Calculated properties

Crystal & Symmetry & System & Method & Result & experiment \\
\hline
HfSe₂I₂ & #12 & (111)-oriented surface & r²SCAN+rVV10 & surface energy γ 0.2 J/m² & - \\
Ta₅MoTe₄ & #65 & - & r²SCAN+rVV10 & E_f -0.3 eV/atom & - \\
GeS2 & I212121 & - & r²SCAN+rVV10 & mean atomic volume 23 Å3/atom & GeS2 (I-42d): volume = 22.88 Å³/atom (diffraction) \\
TlIn₃(BO₃)₄ & #167 & - & r²SCAN+rVV10 & conduction-band density of states effective mass 0.51 m₀; DOS effective mass md* for holes 4.82 m₀; minimum energy separation to the next conduction band for states near the CBM 1.42 eV; m*e along the lightest axis 0.43 m₀; electron effective mass in the heaviest direction 0.79 m₀; energy of the lowest opposite-spin conduction state above the conduction band minimum 0.00 eV & - \\
IrN₆F & #62 & - & r²SCAN+rVV10 & magnetic moment per atom 0.0 μ_B/atom & - \\
TlLu₇Ge₄O₂₀ & #1 & - & r2SCAN & shear modulus G 58 GPa; elastic modulus 154 GPa & - \\
GaAlIr₂Te₈ & #10 & - & r²SCAN+rVV10 & K0 60 GPa & - \\
Hf₂Ni₃Si₄ & #64 & (021)-oriented surface, without spin polarization & r2SCAN & vacuum work function 4.7 eV & - \\
Cu₄NiGa₃Te₈ & #3 & - & r2SCAN & magnetic moment per atom 0.0 μ_B/atom & - \\
MgZnBe₂Te₄ & #4 & - & HSE06 with spin-orbit coupling where it matters, at 300 K & HSE06 hole DOS mass 0.51 m₀ & - \\
OsBr₃ & #193 & - & r²SCAN+D3 & E_f -0.2 eV/atom & - \\
Ti₄Ge₄AsTe₃ & #99 & - & r2SCAN & shear modulus G 66 GPa; elastic modulus 161 GPa & - \\
Rb₂MgS₂ & #72 & - & r²SCAN+rVV10 & E_f -1.5 eV/atom & - \\
CsCl-type MgPd & Pm-3m & - & r2SCAN & calculated density 6.93 g/cm³; energy above the convex hull of competing phases -78 meV per atom; atomization energy per atom 3.63 eV/atom; density of states at the Fermi level 0.40 per eV per atom & - \\
ZnGeP₂ & #115 & - & HSE06 & calculated Eg (direct) 1.12 eV & ZnGeP2 (chalcopyrite, I-42d): smallest direct gap = 2.37 eV (298 K) \\
Ti₂Ta₂C₂Bi & #194 & - & r2SCAN & magnetic moment per atom 0.0 μ_B/atom & - \\